crystal; space group; system; theory; remark; result; experiment
Co₃Ag; Pmmm; +3% biaxial strain in the (001) plane; EAM (force field); -; cell volume per atom 13.2 Å3/atom; -
Sr₂Mn₂O₅; Pbam; spins alternating (100) planes; PBEsol+U; -; "maximum spin magnetic moment on a single atom 3.587 μ_B; energy relative to the FM-initialized state 40.60 meV per Mn atom"; Sr2Mn2O5 (Pbam): ordered moment = 3.44 μB (for Mn, at 20 K, by neutron diffraction, on a powder)
CuO; -; two-dimensional (2D) nanosheet; GGA-PBE; -; workfunction 4.91 eV; -
Ti3Mo3C4Si2; P3m1; +0.8% biaxial strain in the (0001) plane; GGA-PBE; -; theoretical band gap 0.00 eV; -
W3MoSe8; Pmm2; -; HSEsol; -; theoretical band gap 1.28 eV; -
AlB5N6; Amm2; at 1.5 GPa; PBE+D3(BJ); -; effective mass of electrons 0.58 m₀; -
Li₂AuP; P6₃/mmc; +1.2% biaxial strain in the (0001) plane; GGA-PBEsol; -; "lattice parameter a 4.282 angstrom; lattice constant c 7.697 angstrom; mass density 6.570 g/cm3; average nearest-neighbor distance 2.510 angstrom; shortest Au–neighbor distance in the first coordination shell 2.472 angstrom; maximum distance from Au to its first-shell neighbors 2.472 angstrom"; -
ordered Ru₂Si₀.₅Ge₀.₅; P6̄m2; -; PET-OMat-S (machine-learned potential); -; E_f -0.02 eV per atom; -
SnSSe; -; two-dimensional (2D) nanosheet; GGA-PBEsol; without LO-TO splitting; top zone-centre optical mode 326 cm-1; -
MgCdC12; P6/mmm; -; revTPSS; doubtful; average DOS within approximately ±0.4 eV of the Fermi level 0.137 states/eV per atom; -
FeSbO₄; F222; +0.8% biaxial strain in the (100) plane; PBE+U; -; net magnetic moment μ 0.00 μB/atom; -
TiSi₂O₆; C222; on the lattice of Si2GeO6; GGA-PBE; -; "average nearest-neighbor distance 1.627 angstrom; mean distance d_avg of the 4 nearest atoms from the Ti site 1.787 angstrom"; -
LaCrTeO₆; P3̄1c; -; PBE+U; -; net magnetic moment μ 0.33 μB/atom; -
AuGaSTe; Pm; -; PET-OMat-S (machine-learned potential); -; B0 16 GPa; -
PdNi3; Fm-3m; -; GGA-PBEsol; -; E_f 0.14 eV per atom; -
PdNi₆; Immm; -; GGA-PBEsol; -; maximum distance from Ni to its first-shell neighbors 2.799 angstrom; -
FeSe; -; two-dimensional (2D) nanosheet, +0.8% biaxial strain in its plane; GGA-PBE; doubtful; workfunction 4.39 eV; -
Ta2AlGe; Immm; -; LAK; -; "average DOS within approximately ±0.2 eV of the Fermi level 0.389 states/eV per atom; average band velocity magnitude at EF 6.267 10⁵ m/s"; -
HfSi₃C₂Ge₂; P3m1; at 16 GPa; GGA-PBE; -; average DOS within approximately ±0.2 eV of the Fermi level 0.247 states/eV per atom; -
RhCo₇; C2/m; +2% uniaxial strain along [001], other dimensions held; GGA-PBEsol; -; "average nearest-neighbor distance 2.463 angstrom; shortest Co–neighbor distance in the first coordination shell 2.424 angstrom; maximum distance from Co to its first-shell neighbors 2.561 angstrom"; -
ZnPbO₂; -; two-dimensional (2D) nanosheet; MACE-MPA-0 (machine-learned potential); without LO-TO splitting; top zone-centre optical mode 447 cm-1; -
ordered Hg₀.₅Zn₀.₅Te; P3m1; +1.5% biaxial strain in the (0001) plane; PET-OMAD-S (machine-learned potential); -; cell volume per atom 31.8 Å3/atom; -
WPtS₂Se₂; C2/m; -; revTPSS; doubtful: it includes the strain energy of another functional's geometry; E_f -0.19 eV per atom; -
K₂TaNbO₆; P4/mmm; -1% biaxial strain in the (001) plane; PET-OMat-S (machine-learned potential); -; cell volume per atom 13.0 Å3/atom; -